Computed values

Rh$_{5}$PtCr$_{2}$ (#123), large pair separation
functional: r²SCAN
density of states within about 0.4 eV of the Fermi energy: 1.015 states/eV per atom
spin polarization around the Fermi energy: 27.22 %
total spin magnetic moment of the cell: 7.505 μ_B
largest atomic spin magnetic moment: 2.821 μ_B
pair interaction energy (negative = attractive): 0.032 eV

Al$_{8}$Fe$_{5}$ (#217), Tl$_{Al}$ center (12-fold site), on 1 of 16 sublattice sites
functional: GGA-PBEsol
density of states within about 0.4 eV of the Fermi energy: 0.540 states/eV per atom
spin polarization around the Fermi energy: -50.27 %
total spin magnetic moment of the cell: 14.92 μ_B
largest atomic spin magnetic moment: 1.827 μ_B

Hf2ZnC, (10-10) film, about 8 Å thick (on the ordered crystal's own axes), with In for the outermost Zn
functional: GGA-PBEsol
average nearest-neighbour interatomic distance: 2.359 Å
thickness excluding van der Waals radii: 7.170 Å
distance from a substituent to the closest unsubstituted atom of the slab: 2.897 Å

V$_{5}$Sb$_{4}$ (#87), Nb$_{V}$ center (12-fold site), on 1 of 15 sublattice sites
functional: DFT-LDA
density of states within about 0.4 eV of the Fermi energy: 0.766 states/eV per atom

RhRuLaAs$_{2}$ (#119), neutral V$_{Rh}$ center, vs. pure elements, 25 atoms/cell
functional: r2SCAN+D3(BJ)
E$_{form}$: 0.93 eV

Mo$_{5}$WTa$_{4}$ (#123), (110) face, 9.0 Å thick
functional: HSE
calculated band gap: 0.00 eV

CaBi2O6 (P-31m)
functional: HSE
m$_{e}$*: 0.37 m_e

Mn$_{3}$N$_{2}$ (#139)
functional: r²SCAN
remark: not the ground state
density of states within about 0.4 eV of the Fermi energy: 0.546 states/eV per atom
spin polarization around the Fermi energy: -3.32 %
largest atomic spin magnetic moment: 3.115 μ_B
expt.: ordered moment 3.4 μB (for Mn, 11 K, neutron powder diffraction)

TiSTe (#10), I$_{Te}$ center, on 1 of 8 sublattice sites
functional: HSEsol
density of states within about 0.4 eV of the Fermi energy: 0.298 states/eV per atom

NbW8 (I4/mmm)
functional: GGA-PBEsol
calculated band gap: 0.00 eV

delafossite InAgO$_{2}$, Re$_{Ag}$ center, on 1 of 7 sublattice sites
functional: GGA-PBEsol
total spin magnetic moment of the cell: 4.074 μ_B

IrRu (#51), (001) face, 18.8 Å thick
functional: HISS
remark: doubtful
density of states within about 0.2 eV of the Fermi energy: 0.773 states/eV per atom

RuLaBa$_{2}$O$_{6}$ (#148), Y$_{La}$ center, on 1 of 4 sublattice sites
functional: HISS
remark: not the ground state
calculated largest gap near E$_{F}$: 3.117 eV
calculated ε(lowest unoccupied) − ε(highest occupied): 3.117 eV
total spin magnetic moment of the cell: 12 μ_B
largest atomic spin magnetic moment: 2.016 μ_B

Sn$_{3}$Ag$_{8}$ (#12)
functional: GGA-PBEsol
heat of formation: -0.02 eV per atom

V4Cr3Ru (Pmmm), neutral O interstitial, 32-atom cell
functional: DFT-LDA
density of states within about 0.4 eV of the Fermi energy: 0.692 states/eV per atom

SnCu$_{2}$Te$_{3}$ (#44), (100) face, 8.6 Å thick
functional: PET-OMat-S (machine-learned potential)
surface formation energy: 0.29 J/m2

Pt2Se3Te (Pm), neutral Se vacancy (site 3 of 3), 24-atom cell
functional: r2SCAN+D3(BJ)
density of states within about 0.4 eV of the Fermi energy: 0.324 states/eV per atom

In$_{2}$PtRhBa (#129), (100) face, 4.6 Å thick
functional: r²SCAN
average nearest-neighbour interatomic distance: 2.686 Å
slab thickness d between the centres of the outermost atoms: 2.826 Å
separation of the closest pair of atoms: 2.621 Å

In$_{2}$S$_{2}$Se (#166)
functional: r2SCAN+D3(BJ)
heat of formation: -0.76 eV per atom

HgTm (#221)
functional: r²SCAN
density of states within about 0.2 eV of the Fermi energy: 3.941 states/eV per atom
average Fermi velocity: 1.054 10⁵ m/s
spin polarization around the Fermi energy: -87.90 %
largest atomic spin magnetic moment: 1.469 μ_B

n = 2 Ruddlesden–Popper Ti$_{2}$Sr$_{3}$O$_{7}$, Ag$_{Ti}$ center, on 1 of 8 sublattice sites
functional: r²SCAN
a-axis length: 3.922 Å
cell parameter along the c axis: 20.33 Å
avg. dopant–NN distance (6 neighbors): 2.029 Å
relative change in volume per atom: 0.959 %

HgP$_{2}$ (#8), Te$_{P}$ center (site 2 of 2), on 1 of 24 sublattice sites
functional: r2SCAN+D3(BJ)
a-axis length: 5.689 Å
cell parameter along the b axis: 3.285 Å
cell parameter along the c axis: 7.567 Å
avg. dopant–NN distance (3 neighbors): 2.651 Å
relative change in volume per atom: 0.960 %

SrCaAuAl (Amm2)
functional: MS-PBEl
calculated band gap: 0.00 eV

VO (#129), (001) face, 13.4 Å thick
functional: r²SCAN
remark: doubtful
calculated band gap: 0.00 eV

AlW$_{2}$NbN$_{4}$ (#6)
functional: HSE12
density of states within about 0.4 eV of the Fermi energy: 0.193 states/eV per atom

GaHg$_{2}$Cu$_{5}$ (#69)
functional: GGA-PBEsol
volume: 14.0 Å^3/atom

Ti$_{2}$ZrHfN$_{4}$ (#166), Ta$_{Hf}$ center, on 1 of 4 sublattice sites
functional: HSE
remark: doubtful: it includes the strain energy of another functional's geometry
substitution energy: 1.50 eV

Hf4AuSnN2 (P-6m2), (11-20) surface, 8.1 Å film
functional: optPBE-vdW
vacuum work function: 3.86 eV

InY$_{2}$P (#166)
functional: SevenNet-0 (machine-learned potential)
volume: 26.1 Å^3/atom

InAu$_{3}$Sc$_{4}$ (#166), neutral Sc$_{Au}$ center (8-fold site), 32-atom supercell
functional: OFR2
density of states within about 0.4 eV of the Fermi energy: 0.924 states/eV per atom

AlMnB (#12), neutral V$_{Al}$ center, vs. pure elements, 36 atoms/cell
functional: MACE-MPA-0 (machine-learned potential)
E$_{form}$: 1.60 eV

NiBa$_{2}$P (#160), neutral Ni$_{P}$ center, vs. pure elements, 28 atoms/cell
functional: GGA-PBEsol
E$_{form}$: 2.72 eV